| formula | symmetry | system | theory | remark | result | measured |
|---|---|---|---|---|---|---|
| ZnMoN₂ | P6₃mc | neutral V_Mo, 32-atom host supercell | r²SCAN-L | - | computed gap between filled and empty levels 0.000 eV | - |
| InTaO₃ | C2/m | (100) surface plane, d_slab = 9.5 Å | HISS | - | ionization energy 5.74 eV | - |
| Co2Ni2GeSi3 | Pm | Fe substituting for Co (10-fold site), 1 in 8 | PBEsol | - | lattice constant a 5.242 Å; lattice constant b 3.131 Å; lattice constant c 5.805 Å; mean distance from the doped site to its 10 nearest neighbours 2.472 Å; change in volume per atom -0.032 % | - |
| alpha-diniobium carbide | Pnma | Bi_Nb (site 2 of 2), 1 out of 16 | r²SCAN-L | - | density of states within about 0.4 eV of the Fermi level 0.427 states/eV per atom | - |
| Ba₅Cd₆ | P6̄m2 | - | PET-OMat-S (machine-learned potential) | - | bulk modulus 19 GPa | - |
| Ag₂CuPTe₄ | I4̄ | Au_Ag (site 2 of 2), 1 out of 8 | optB88-vdW | doubtful: it includes the strain energy of another functional's geometry | substitution energy 0.36 eV | - |
| Ag4CuAl3 | P2/m | (110) surface, 12.3 Å film | r²SCAN+D4+SOC | - | density of states within about 0.2 eV of the Fermi level 0.286 states/eV per atom | - |
| BaAuZn2Ge | I4mm | neutral Zn vacancy, 25-atom cell, from the pure elements | PBEsol | - | formation energy 0.86 eV | - |
| TmPt3 | Pm-3m | - | SevenNet-l3i5 (machine-learned potential) | - | volume 17.1 Å³ per atom | volume 16.48 Å³/atom (diffraction) |
| Pt₅PdCu₆ | P2/m | - | r²SCAN+D3(BJ)-ATM | - | formation energy -0.14 eV per atom | - |
| Ti2TaMo3 | P3m1 | - | r2SCAN | - | density of states within about 0.2 eV of the Fermi level 0.917 states/eV per atom | - |
| HfTaGe | P4/nmm | - | MGGAC | - | density of states within about 0.2 eV of the Fermi level 0.359 states/eV per atom | - |
| FePt₃ | P6₃/mmc | neutral V_Pt, 24-atom host supercell | r2SCAN | - | density of states within about 0.4 eV of the Fermi level 0.729 states/eV per atom; spin polarisation near the Fermi level -15.22 %; largest spin moment on one atom 3.556 μB | - |
| CaPdBN | P4/nmm | S_N, 1 out of 8 | r2SCAN | - | lattice constant a 3.778 Å; lattice constant c 7.741 Å; mean distance from the doped site to its nearest neighbour 1.887 Å; change in volume per atom 2.677 % | - |
| NaBi₂NbO₆ | P2₁/c | - | PBEsol | - | formation energy -1.88 eV per atom | - |
| CsAsH | C2/m | (010) surface plane, d_slab = 5.6 Å | PBEsol | - | surface energy 0.29 J/m² | - |
| Ga₂Al₅SiP₂Sb₆ | P1 | distant dopant pair | r²SCAN+D3(BJ) | doubtful: it includes the strain energy of another functional's geometry | interaction energy of the pair (negative for attraction) -0.154 eV | - |
| Ta₃Mo | - | (001) film, film thickness ~11 Å, {332}-oriented with respect to the parent cubic axes | rMS-RPBEl | - | density of states within about 0.2 eV of the Fermi level 0.890 states/eV per atom | - |
| Ti₂ZnSn | P4/mmm | Al_Sn, 1 out of 8 | HSE06 | - | density of states within about 0.4 eV of the Fermi level 0.515 states/eV per atom | - |
| Ba₃Mo₂O₉ | R3̄c | - | GAM | - | electron effective mass 3.32 electron masses | - |
| Cr₂Ag₂SbS₆ | C2/m | (010) surface plane, d_slab = 16.1 Å | TM | - | magnetic moment 0.45 μB per atom | - |
| Ga₄AlSb₅ | F222 | Si_Sb (site 3 of 3), 1 out of 15 | PBEsol | - | density of states within about 0.4 eV of the Fermi level 0.391 states/eV per atom | - |
| anatase titanium dioxide | - | - | WC | doubtful: it includes the strain energy of another functional's geometry | formation energy -3.11 eV per atom | formation enthalpy -939.7 kJ/mol (anatase, 298 K) |
| Al₄NP₂As | Cm | neutral N_As, 32-atom host supercell | LDA | - | computed gap between filled and empty levels 0.146 eV | - |